PBEsol gives the (112̄0) surface plane of LaY₂ (P6̄m2) (5.4 Å film) an avg. NN distance rNN of 3.406 Å, a slab thickness between the outermost nuclei of 3.696 Å and a minimum distance between any two atoms of 3.380 Å.
PBE+D3(BJ) gives an isolated sheet of AsPS₃ (P2₁/c) (1 layer) a heat of formation of -0.1 eV/atom.
MACE-MPA-0 (machine-learned potential) predicts that the (0001) surface plane of Mo₃TlSe₃ (P6₃/m) (11.2 Å film) has a γ_surf of 0.7 J/m².
r²SCAN+rVV10 predicts that ordered Mg₀.₅CdZn₀.₅SO (Amm2) has a calculated energy band gap of 1.6 eV.
PBE+rVV10L gives TaWS₂Se₂ (P3m1) an electronic DOS in a window of about ±0.4 eV centered on the Fermi energy of 0.351 states/eV per atom.
PBEsol gives TiVSi₄ (P2/c) an electronic DOS in a window of about ±0.4 eV centered on the Fermi energy of 0.392 states/eV per atom.
HSE06 gives a sheet of tetradymite-type Sb2SeTe2 (R-3m) (1 layer) a CBM depth below vacuum of 4.1 eV.
PBE predicts that substitutional Zr on the Lu site (Zr_Lu) in B1 lutetium monoselenide (1 in 16) has a length of lattice vector a of 5.628 Å, a mean dopant–neighbour distance over the 6 closest atoms of 2.841 Å and a per-atom volume change ΔV/V0 of -0.205 %.
PBEsol predicts that Bi₃SbSe₂Te₄ (Cm) has a length of lattice vector a of 19.94 Å, a lattice constant b of 4.269 Å, a lattice constant c of 7.396 Å, a ρ of 7.538 g cm⁻³, an avg. NN distance rNN of 2.979 Å and a cell angle beta (conventional cell) of 97.45 degrees.
PET-MAD-S 1.6+D3(BJ) (machine-learned potential) predicts that a sheet of BiSb3Te6 (Pm) (2 layers) has a cleavage energy of 0.4 J/m².
HSE06@PBE gives cesium strontium iodide (CsSrI₃) (P1) a calculated energy band gap of 4.5 eV.
PBEsol predicts that substitutional Mg on the Bi site (Mg_Bi) in LaBiAl₂O₆ (R32) (1 in 4) has a length of lattice vector a of 5.328 Å, a lattice constant c of 12.99 Å, a mean dopant–neighbour distance over the 3 closest atoms of 2.157 Å and a per-atom volume change ΔV/V0 of -1.104 %.
optB88-vdW gives the (0 1 0) surface plane of TiPdSi₂ (Pmc2₁) (14.3 Å film) (remark: doubtful: it includes the strain energy of another functional's geometry) a γ_surf of 1.6 J/m².
SCAN gives Co₂NiPtSi₈ (I4/mmm) (remark: doubtful) an electronic DOS in a window of about ±0.4 eV centered on the Fermi energy of 0.217 states/eV per atom.
PW91 gives the (1 1 0) surface plane of L21 MnRh₂Ge (8.5 Å film) a net magnetization of 1.1 μ_B/atom.
PBE predicts that a neutral Si-on-Sn antisite (Si_Sn) in ordered Sn₀.₅Ge₀.₂₅Si₀.₂₅O₂ (C2) (24-atom cell, from the pure elements) has an E_f of -4.3 eV.
MACE-MPA-0 (machine-learned potential) predicts that ordered AgAl₀.₅Ga₀.₅Se₂ (I4̄) has a heat of formation of -0.6 eV/atom.
PBEsol gives the (1 0 0) surface plane of WTiO₄ (I4̄m2) (3.9 Å film) an avg. NN distance rNN of 1.848 Å, a slab thickness between the outermost nuclei of 2.901 Å and a minimum distance between any two atoms of 1.767 Å.
PET-MAD-S 1.6 (machine-learned potential) predicts that AgCuBr2 (R3m) (remark: without LO-TO splitting) has a highest-frequency Γ mode without LO–TO splitting of 172 1/cm.
WC gives BaAgAs (P6₃/mmc) a volume of 27 A^3/atom. When it is measured, the volume is 27.32 Å³/atom (diffraction).
LDA predicts that the (112̄0) surface plane of InBAs₂ (R3m) (3.8 Å film) has a CBM depth below vacuum of 4.2 eV.
HSEsol predicts that the (112̄0) surface plane of Ga₂AlAsSb₂ (P3m1) (4.3 Å film) has a CBM depth below vacuum of 3.6 eV.
RPBE gives NiRu₃Si₈ (Pm3̄m) a heat of formation of -0.3 eV/atom.
PBE+D3(BJ) gives a sheet of alpha-SnO (P4/nmm) (2 layers) a CBM depth below vacuum of 3.5 eV. Experimentally, SnO (P4/nmm) has an electron affinity of 3.8 eV (printed film about 4 nm thick, UPS).